First-principles data

With r²SCAN, we obtain for Cd2GeO4 (space group Pna21) a density of 6.53 g/cm^3, a ΔE vs. competing phases of 30 meV atom⁻¹ and an E_coh of 4.02 eV per atom. As measured, Cd2GeO4 (olivine, Pnma) has a density of 6.4 g/cm³ (direct density measurement).
With a search for surface states (r2SCAN), we obtain for Mg2SrBa3Te2O12 (space group R3m, no. 160) a computed extension of empty surface states into the gap from the conduction band edge of 0.37 eV, a computed intrusion of filled surface bands into the bulk gap of 0.16 eV and a computed energy range of the band gap covered by surface states of 0.52 eV.
Calculations on the Al2CuCa (010) surface (space group Cmcm, no. 63) with r²SCAN (remark: on (010), nearest to Al) yield a dissociative adsorption barrier of gas-phase N2 (r2SCAN) of 0.14 eV, a DFT-r2SCAN reaction barrier for N2 dissociation from the adsorbed molecular precursor of 0.84 eV, a DFT-r2SCAN transition-state energy for bond cleavage in N2 of 0.14 eV and a N2 dissociated-state energy with the fragments next to each other (r2SCAN meta-GGA) of -0.49 eV.
Calculations on CeN2H2 (space group P2_1, no. 4) (spin-restricted) with r2SCAN+rVV10 yield a computed direct gap E_g^dir of 1.45 eV.
Calculations on Rh2NiSb3Te3 (space group P2_12_12_1, no. 19) with r²SCAN yield an enthalpy of formation of -0.42 eV per atom.
Calculations on Os2KB2 (space group I4/mmm, no. 139) with r²SCAN yield an enthalpy of formation of 0.00 eV per atom.
Calculations on InPdHo (space group P-62m, no. 189) with r²SCAN (remark: 4f levels left out) yield a computed VBM–CBM gap of 0.00 eV.
Calculations on Ir2VMg (space group Fm-3m, no. 225) with PBEsol yield a volume per atom of 13.9 Å3/atom.
Calculations on AlLuS3 (space group Pnma, no. 62) with HSE06 yield a computed direct gap E_g^dir of 3.80 eV.
With r2SCAN+rVV10, we obtain for the (0001) surface of Rb2ThB6O12 (space group R-3) an E_surf of 0.24 J/m^2.
With r²SCAN, we obtain for HfSiSe (space group P4/nmm, no. 129) a density of 8.20 g/cm^3, a ΔE vs. competing phases of -36 meV atom⁻¹, an E_coh of 5.62 eV per atom and a D(E_F) of 0.17 per eV per atom. Experiment gives it a density of 8.65 g/cm³ (tetragonal, X-ray density).
With r²SCAN, we obtain for Mn7Al10Bi2 (space group P4/nmm) a volume per atom of 16.5 Å3/atom.
Calculations on CuInSe2:Cd ([Cd] = 10^18 cm⁻³, growth temperature 450 °C, anion share 0.95, Cu share 1) with our DFT code (r2SCAN) yield a log10 of the p-type carrier density in 1/cm³ of 20.94, a base-10 logarithm of the compensating charge per cubic centimeter of 16.9 and a supersaturation Δμ of -0.392 eV.
With r2SCAN+rVV10, we obtain for Pd3Cs2P2 (space group P-3m1, no. 164) a magnetic moment per atom of 0.00 μB per atom.
With PBE, we obtain for Ir2CsP2 (space group I4/mmm, no. 139) an enthalpy of formation of -0.66 eV per atom.
Calculations on ZnNi2Mg3La3 (space group P-62m, no. 189) with r²SCAN yield a density of 5.37 g/cm^3, an E_coh of 3.31 eV per atom and a D(E_F) of 0.674 per eV per atom.
With r²SCAN, we obtain for AlCa6SbO2 (space group Fm-3m, no. 225) an enthalpy of formation of -1.70 eV per atom.
With r²SCAN, we obtain for CdTlCl3 (space group Pnma, no. 62) a high-frequency dielectric constant ε_∞ (r2SCAN) of 3.94.
Calculations on Si: silicon with 1 Sb added and 3 Si removed, in charge state +1, structure 0cf673 with our DFT code (PBEsol) yield an energy change from the start of -0.65 eV.
Calculations on CoWP (space group Pnma, no. 62) (compare: mixture) with RPBE yield a V_0 (RPBE) of 12.40 Å3/atom and a formation energy computed using the RPBE functional of -0.388 eV per atom.
With r²SCAN, we obtain for the (001) surface of HfPdAg (space group I4mm) an E_surf of 1.80 J/m^2.
Calculations on Lu3SbS6 (space group C2/c) with r2SCAN+rVV10 yield a magnetic moment per atom of 0.00 μB per atom.
Calculations on NdNiRuGe2 (space group P4/nmm) with r²SCAN (remark: 4f moments left out) yield a magnetic moment per atom of 0.00 μB per atom.
With VASP (PBE), we obtain for CN adsorbed on the C-terminated 3C-SiC(111) surface at a strain of +1% a grafting energy of 0.951 eV per site, an ionization energy I of 11.1 eV and an E_vac − E_CBM of 9.77 eV.
With r²SCAN, we obtain for NiCoGd3 (space group C2/m, no. 12) a maximum on-site magnetic moment of 7.31 μB, a net magnetization of 2.24 T and an absolute value of the spin polarization at E_F of 14 %. As measured, NiCoGd3 (C2/m) has a net moment of 4.42 μB/atom (in a field of 70 kOe, at 5 K, by magnetisation measurements, on a polycrystal).
Calculations on Na3PO2S2 (space group Fmm2, no. 42) with r²SCAN yield a magnetic moment per atom of 0.00 μB per atom.
Calculations on Mo5B2Sb (space group I4/mcm, no. 140) with r2SCAN+rVV10 yield an enthalpy of formation of -0.12 eV per atom.
Calculations on PbAuGe (space group P6_3mc, no. 186) with r2SCAN+rVV10 yield an enthalpy of formation of 0.06 eV per atom.
With PBE, we obtain for Pa3As4 (space group I-43d, no. 220) a volume per atom of 22.5 Å3/atom.
With HSE06, we obtain for KSiBO4 (space group P-6) a computed direct gap E_g^dir of 7.00 eV.
Calculations on BiTeCl (space group P6_3mc, no. 186) with rev-vdW-DF2 yield a computed VBM–CBM gap of 1.14 eV. Experiment gives BiTeCl (P63mc) a band gap of 0.7 eV (polar hexagonal layered, optical spectroscopy).
With r²SCAN, we obtain for Rh2CaP2 (space group I4/mmm, no. 139) a density of 6.57 g/cm^3, a ΔE vs. competing phases of 32 meV atom⁻¹, an E_coh of 5.01 eV per atom and a D(E_F) of 0.63 per eV per atom.